Computed values

Compound	Space group	Theory	Result	experiment
chalcopyrite silver aluminium sulfide	I4̄2d	DFT-r2SCAN	lattice constant a 5.732 Å; lattice constant c 10.340 Å	a = 5.707, c = 10.28 Å (chalcopyrite, 298 K)
K2ZnSn2Se6	P4/ncc	r²SCANh	lattice constant a 8.290 Å; lattice constant c 19.669 Å	a = 8.151, c = 19.57 Å (293 K, diffraction)
B33 HfPt	-	revPBE	lattice constant a 3.418 Å; lattice constant b 10.407 Å; lattice constant c 4.330 Å	-
cubic gadolinium gallium garnet	Ia3̄d	RPBE	lattice constant a 12.629 Å	a = 12.383 Å (cubic, single crystal)
FeB-type TiSi	Pnma	MS2	lattice constant a 6.504 Å; lattice constant b 3.621 Å; lattice constant c 4.987 Å	a = 6.55, b = 3.64, c = 4.99 Å (published cell of synthetic TiSi, on the paper's own axes)
chalcopyrite copper gallium sulfide	I4̄2d	rVV10	lattice constant a 5.399 Å; lattice constant c 10.685 Å	a = 5.36, c = 10.49 Å (chalcopyrite, 298 K)
orthorhombic lutetium monosilicide	Cmcm	B3LYP	lattice constant a 4.193 Å; lattice constant b 10.368 Å; lattice constant c 3.794 Å	a = 4.15, c = 3.75 Å (on the paper's own axes)
tetragonal gold(I) iodide	P4₂/ncm	DFT-PBE	lattice constant a 4.641 Å; lattice constant c 14.664 Å	a = 4.35 Å (AuI type, tetragonal)